First-principles data

With PBEsol0, we obtain for Cs2SrV4O12 in P4/mmm a calculated energy band gap of 4.84 eV. With DFT-PBE, we obtain for Al4AsPSb2 in Pm a hole effective mass m_h* harmonically averaged over directions of 0.327 m_e, a G_VRH of 34.95 GPa, an E_Hill of 87.76 GPa, a Poisson's ratio (Hill) of 0.255 and a calculated Vickers hardness (empirical relation) of 5.278 GPa. With DFT-PBEsol, we obtain for CO2 in P4_2/mnm (P = 9 GPa) an enthalpy relative to the P6222 phase of 751.8 meV per atom. Calculations on Sr2TiRuO6 in P4/mcc with DFT-PBEsol (remark: doubtful: it includes the strain energy of another functional's geometry) yield a heat of formation of -2.58 eV per atom. Calculations on PbNi3S4 in Pmmm with DFT (LDA) yield a density of electronic states g(E) within roughly 0.2 eV on either side of the Fermi level of 0.474 states/eV per atom. Calculations on a sheet of MoS2 with hybrid DFT (HSE06) yield an electron affinity of 4.00 eV. With DFT (LDA), we obtain for Sr2MnPtO6 in P4/mmm a calculated energy band gap of 0.00 eV. With DFT-PBE, we obtain for corundum-type Ga2O3 ((11-20) biaxial strain, ε_∥ = -1.5%, ε_⊥ = 0) (remark: doubtful) a hole effective mass m_h* harmonically averaged over directions of 1.380 m_e and a strain energy per atom of 7.043 meV per atom. Calculations on ordered Ga0.5Al0.5Ni in Fm-3m with DFT-PBEsol yield a density of electronic states g(E) within roughly 0.2 eV on either side of the Fermi level of 0.420 states/eV per atom, a mean Fermi velocity ⟨v_F⟩ of 7.224 10⁵ m/s, a G_VRH of 61.45 GPa, an E_Hill of 165.2 GPa, a single-crystal elastic constant C11 of 206.9 GPa and a single-crystal elastic constant C12 of 161.0 GPa. In experiments on LaBr3 (P63/m), the band gap is 5.9 eV. Calculations on hexagonal LaBr3 with hybrid DFT (HSE06) yield a calculated energy band gap of 4.55 eV. Calculations on WMoTe4 in P-6m2 (at 1.5 GPa) with r2SCAN+rVV10 (remark: without LO-TO splitting) yield a highest Γ-point phonon frequency of 294 cm-1. Calculations on Al5BN3As3 in Cm (P = 3 GPa) with DFT (r2SCAN) yield a calculated energy band gap of 0.00 eV.